DFT results

At the PET-OMat-S (machine-learned potential) level, MgSnF6 [Fm-3m] (at 8 GPa) shows a volume per atom of 15 A^3/atom. At the PET-MAD-S 1.6 (machine-learned potential) level, AgCuZnSnTe4 [I-4] shows a volume per atom of 31 A^3/atom. At the DFT-PBEsol level, TlAlK2I6 [R3] shows a volume per atom of 41 A^3/atom. At the DFT-HSE06 level, zinc blende ZnO (+2.4% uniaxial strain along [001]) shows a volume per atom of 12 A^3/atom. When unstrained ZnO (P63mc) is measured, the volume is 11.90 Å³/atom (293 K, diffraction). At the DFT-HSE06 level, FeGe2 [Fmmm] shows a volume per atom of 15 A^3/atom. At the DFT-r2SCAN level, La10PN [P2/m] shows a volume per atom of 35 A^3/atom. At the GFN1-xTB (tight binding) level, β1-Ni3Si shows a volume per atom of 13 A^3/atom. At the rev-vdW-DF2 level, Al2Sc6O [Fm-3m] shows a volume per atom of 19 A^3/atom. At the rev-vdW-DF2 level, Ca3SeC3 [P-6m2] shows a volume per atom of 19 A^3/atom. According to DFT-PBEsol, VGaF6 [R-3] (+2.25% biaxial strain in the (0001) plane) has a volume per atom of 13 A^3/atom. At the DFT-r2SCAN level, gamma-Si3N4 [Fd-3m] (+0.8% uniaxial strain along [001]) shows a volume per atom of 8 A^3/atom. When unstrained Si3N4 (P63/m) is measured, the volume is 10.42 Å³/atom (diffraction). According to DFT-r2SCAN, Be4Se3O [P-43m] (+2% uniaxial strain along [110]) has a volume per atom of 14 A^3/atom.